Computed values

monoclinic LiAgSe (#4)
functional: vdW-DF-cx
remark: doubtful: it includes the strain energy of another functional's geometry
formation enthalpy: -0.63 eV/atom

rhombohedral HfZrN₂I₂ (#160)
functional: PET-OMat-S (machine-learned potential)
remark: doubtful: it includes the strain energy of another functional's geometry
formation enthalpy: -1.50 eV/atom

rhombohedral Rb₂LiInCl₆ (#166)
functional: vdW-DF
formation enthalpy: -1.98 eV/atom

monoclinic Sn₃Si₂GeO₁₂ (#3)
functional: optB88-vdW
remark: doubtful: it includes the strain energy of another functional's geometry
formation enthalpy: -1.79 eV/atom

CsLiTeO4 (I-4)
functional: SevenNet-0+D3(BJ) (machine-learned potential)
formation enthalpy: -1.53 eV/atom

rhombohedral Mg₂InGa₃O₈ (#166)
functional: PW91
formation enthalpy: -2.17 eV/atom

rhombohedral PbSb₂Te₄ (#166), free-standing 2D crystal, 1L nanosheet
functional: rev-vdW-DF2
formation enthalpy: -0.14 eV/atom

W2MoS3Se3 (Cm)
functional: PET-OMAD-S+D3(BJ) (machine-learned potential)
formation enthalpy: -0.82 eV/atom

trigonal InAlAs₂ (#156)
functional: LDA
remark: doubtful: it includes the strain energy of another functional's geometry
formation enthalpy: -0.32 eV/atom

tetragonal KNi₂Se₂ (#139)
functional: r²SCAN
formation enthalpy: -0.59 eV/atom

hexagonal TiNb₃C₂N₂ (#187)
functional: GGA-PBE
formation enthalpy: -0.94 eV/atom

rhombohedral GeSb₂Se₂Te₂ (#166)
functional: GGA-PBEsol
formation enthalpy: -0.07 eV/atom

SnGeSi6O16 (C2/m)
functional: r²SCAN
remark: doubtful: it includes the strain energy of another functional's geometry
formation enthalpy: -2.59 eV/atom

BiSb3Se4Te2 (Pm)
functional: PBE+D3(BJ)
formation enthalpy: -0.22 eV/atom

rhombohedral RbAgC₂N₂ (#148)
functional: MS2
remark: doubtful: it includes the strain energy of another functional's geometry
formation enthalpy: 0.03 eV/atom

Si4Sn3Ge (P-43m)
functional: r²SCAN
formation enthalpy: 0.14 eV/atom

rhombohedral TiTaC₂ (#166)
functional: GGA-PBEsol
formation enthalpy: -0.83 eV/atom

Al₃Se₂S, free-standing 2D crystal
functional: PET-OMAD-S (machine-learned potential)
formation enthalpy: -0.72 eV/atom

tetragonal MgCdSi₂As₄ (#82)
functional: AM05
remark: doubtful: it includes the strain energy of another functional's geometry
formation enthalpy: -0.19 eV/atom

Si3Ge3N8 (Cc)
functional: PBEsol+D3
remark: doubtful: it includes the strain energy of another functional's geometry
formation enthalpy: -0.87 eV/atom

orthorhombic FeB₄ (#58)
functional: GGA-PBE
remark: doubtful: it includes the strain energy of another functional's geometry
formation enthalpy: -0.17 eV/atom

TlInI₂, free-standing 2D crystal
functional: PET-OMAD-S (machine-learned potential)
formation enthalpy: -0.56 eV/atom

rhombohedral Hf₃ZrNi₇Ge₆ (#166)
functional: SevenNet-l3i5 (machine-learned potential)
formation enthalpy: -0.66 eV/atom

orthorhombic Sr₂Ca₂SiGe (#31)
functional: GGA-PBEsol
formation enthalpy: -0.55 eV/atom

monoclinic HfZrSe₂Te₂ (#6), free-standing 2D crystal, 1L nanosheet
functional: GGA-PBE
remark: doubtful: it includes the strain energy of another functional's geometry
formation enthalpy: -1.10 eV/atom

rhombohedral Pt₃Se₄S₂ (#146)
functional: PBE+D3(BJ)
formation enthalpy: -0.39 eV/atom

BiSb₃Te₃Se₃, free-standing 2D crystal
functional: LDA
remark: doubtful: it includes the strain energy of another functional's geometry
formation enthalpy: -0.14 eV/atom

trigonal Lu₃ScOs₈ (#156)
functional: GGA-PBE
formation enthalpy: -0.35 eV/atom

orthorhombic SiSe₂ (#72)
functional: RPBE+D3
remark: doubtful: it includes the strain energy of another functional's geometry
formation enthalpy: -0.44 eV/atom
measured: formation enthalpy -180 kJ/mol (298 K, thermochemical tables)

monoclinic Mo₂CoS₄ (#12)
functional: r²SCAN
remark: doubtful: it includes the strain energy of another functional's geometry
formation enthalpy: -0.72 eV/atom

Ti2Zr3N5 (Immm)
functional: GGA-PBEsol
formation enthalpy: -1.91 eV/atom

rhombohedral Li₃InGa (#160)
functional: PET-OMAD-S (machine-learned potential)
formation enthalpy: -0.32 eV/atom